Calculated properties

formula	symmetry	case	expt.	method	remark	result
Cd3 Mg1 Se2 Te2	P3m1	neutral Te self-interstitial, 48-atom cell, from the pure elements	-	r²SCAN	-	energy of formation 1.38 eV
YRhGe	Pnma	(110) surface, 5.4 Å film	-	HISS	doubtful: it includes the strain energy of another functional's geometry	E_surf 1.72 J/m²
La2 Pd1 Pt1 Y3	P-1	-	-	PET-OMat-S (machine-learned potential)	-	B0 44 GPa
Ga1 Pd2 Si1 Sr1	P4/nmm	neutral vacancy on the Si sublattice, 40-atom cell, from the pure elements	-	MACE-MPA-0 (machine-learned potential)	-	energy of formation 1.43 eV
TaNb2WS8	Imm2	neutral Nb vacancy, 24-atom cell	-	r2SCAN+D3(BJ)	-	mean density of states in a window of roughly ±0.4 eV centred on EF 0.453 states/eV per atom
Ac1 La1 Te4 Tl2	P2/m	-	-	PBEsol	-	E_f -1.08 eV atom⁻¹
Y3Sc4N7	R-3m	Sr substituting for Y (site 1 of 2), 1 in 9	-	r²SCAN	-	energy of substitution 3.97 eV
β-TaNO	P21/c	substitutional Cr impurity at the Ta site, 1 in 8	undoped TaNO (P21/c): optical gap = 2.4 eV (at an unstated temperature, by diffuse reflectance)	DSH	doubtful	computed widest gap in the density of states around EF 2.342 eV
Fe1 Ga1 Ir1 Ti1	F-43m	-	-	vdW-DF2	doubtful: it includes the strain energy of another functional's geometry	E_f -0.47 eV atom⁻¹
SrSbO2Cl	P21/m	(010) surface, 8.3 Å film	-	SCAN+rVV10	-	computed Eg^dir 3.523 eV
InAl4P5	I-4	(100) surface, 13.1 Å film	-	rMS-RPBEl	-	valence band maximum below the vacuum level 5.09 eV
Mo4 Pd3 Pt5	C2	-	-	r²SCAN	-	mean density of states in a window of roughly ±0.4 eV centred on EF 0.600 states/eV per atom; ΔH_mix relative to MoPt2 (Immm) and MoPd2 (Immm) -20.11 meV atom⁻¹
(100)-oriented Ag7 Cu2 surface	C2/m	17.3 Å film	-	EAM (force field)	-	E_surf 1.13 J/m²
Al2 Au1 Cu3	C2/c	neutral vacancy on the Al sublattice, 48-atom cell	-	r²SCAN	-	mean density of states in a window of roughly ±0.4 eV centred on EF 0.231 states/eV per atom
(100)-oriented η-AuSn4 surface	Ccce	9.8 Å film	-	r²SCAN	-	average distance from each atom to its closest neighbor 2.779 Å; slab thickness d between the centres of the outermost atoms 9.001 Å; min. internuclear distance 2.763 Å
Ca3 P3 S2 Te1 Y3	Cm	-	-	MACE-MPA-0 (machine-learned potential)	-	V/N 24.7 Å³ per atom